Calculated properties

LaTlSeTe (space group R3m); DFT-HSE06; calculated Eg (direct): 2.651 eV; directionally averaged hole effective mass (harmonic mean): 0.285 m₀
(001) MgSnSi2O6 surface (space group C2/c), 5.1 Å thick film; DFT-HSE06; calculated Eg (direct): 5.509 eV
(001) AgBO2 surface (space group C2/c), 7.6 Å thick film; DFT-PBEsol; calculated Eg (direct): 2.135 eV
ZrPtSSe3 (space group Pm); HSE06+D3; calculated Eg (direct): 1.199 eV; directionally averaged hole effective mass (harmonic mean): 0.562 m₀
(100) AlBP2 surface (space group Pmn21), 12.1 Å thick film; DFT-HSE06; calculated Eg (direct): 2.451 eV
WC-type ZrSe (space group P-6m2), (11-20) surface, 15.9 Å film; DFT-HSE06; calculated Eg (direct): 0.281 eV
CsRbTlSb (space group Imm2); DFT-r2SCAN; calculated Eg (direct): 0.816 eV
MgCdHg3S5 (space group R3m), (11-20) surface, 8.3 Å film; HSEsol; calculated Eg (direct): 2.052 eV
FrRbCu2Te2 (space group Cm), (010) surface, 6.5 Å film; DFT-PBEsol; calculated Eg (direct): 1.508 eV
Cd2Zn2Se3Te (space group R3m); DFT-HSE06; calculated Eg (direct): 1.316 eV
Pb4Se3Te (space group Imm2), (100) surface, 15.5 Å film; DFT-HSE06; calculated Eg (direct): 0.758 eV
(010) InGaNAs surface (space group Cm), 9.2 Å thick film; DFT-PBEsol (remark: doubtful: the gap is so narrow that the bands may be crossed or inverted); calculated Eg (direct): 0.213 eV
Bi2Se3 (space group R-3c), (0001) surface, 9.7 Å film; HSEsol; calculated Eg (direct): 1.415 eV [observed: bulk Bi2Se3 (tetradymite, R-3m): band gap = 0.27 eV (298 K)]
ScAlTa2O8 (space group Cmmm); HSEsol; calculated Eg (direct): 3.922 eV; directionally averaged hole effective mass (harmonic mean): 1.834 m₀
gamma-H4NBr; DFT (LDA); calculated Eg (direct): 4.113 eV
SrScAgSSe2 (space group Cmcm), (110) surface, 3.8 Å film; DFT-PBEsol; calculated Eg (direct): 0.985 eV
Cd6S2Se3Te (space group P31m); HSE12s; calculated Eg (direct): 1.810 eV
ScBi2SbTe6 (space group Pm), nanosheet, 1-layer; MGGAC; calculated Eg (direct): 1.621 eV
(001) YCuS2 surface (space group P212121), 12.4 Å thick film; DFT-HSE06; calculated Eg (direct): 2.151 eV
(100) In3AsSSe2 surface (space group Pmn21), 10.3 Å thick film; DFT-HSE06; calculated Eg (direct): 1.833 eV
RhBiSe (space group P213), (001) surface, 9.4 Å film; DFT-HSE06; calculated Eg (direct): 0.551 eV
(010) LiCaGaN2 surface (space group P21/c), 10.3 Å thick film; DFT-HSE06; calculated Eg (direct): 2.727 eV
BiSO3F (space group P21/m), (010) surface, 3.5 Å film; HSE12+SOC; calculated Eg (direct): 3.158 eV
(11-20) CdZn2Se2Te surface (space group P3m1), 4.2 Å thick film; rev-vdW-DF2; calculated Eg (direct): 2.274 eV
(010) Ga2Ge2O7 surface (space group C2/m), 8.5 Å thick film; DFT-r2SCAN; calculated Eg (direct): 3.483 eV
(001) pyrite-type GeN2 surface (space group Pa-3), 7.0 Å thick film; DFT-HSE06; calculated Eg (direct): 2.847 eV
In2Ga3PSb4 (space group R3m), (11-20) surface, 8.7 Å film; rev-vdW-DF2; calculated Eg (direct): 0.789 eV
(11-20) In4AlN2As3 surface (space group R3m), 7.8 Å thick film; DFT-HSE06; calculated Eg (direct): 1.044 eV
Ag3PTe4 (space group Pmn21), (100) surface, 13.0 Å film; DFT-r2SCAN; calculated Eg (direct): 0.822 eV
(100) In4AlAs2Sb3 surface (space group Imm2), 8.9 Å thick film; N12-SX; calculated Eg (direct): 1.308 eV
(001) CaV2O6 surface (space group C2/c), 8.3 Å thick film; HISS; calculated Eg (direct): 5.013 eV
SrCuSeF (space group P4/nmm); N12-SX; calculated Eg (direct): 2.341 eV [observed: SrCuSeF (P4/nmm): optical gap = 2.8 eV (at an unstated temperature, by optical transmission, on a film)]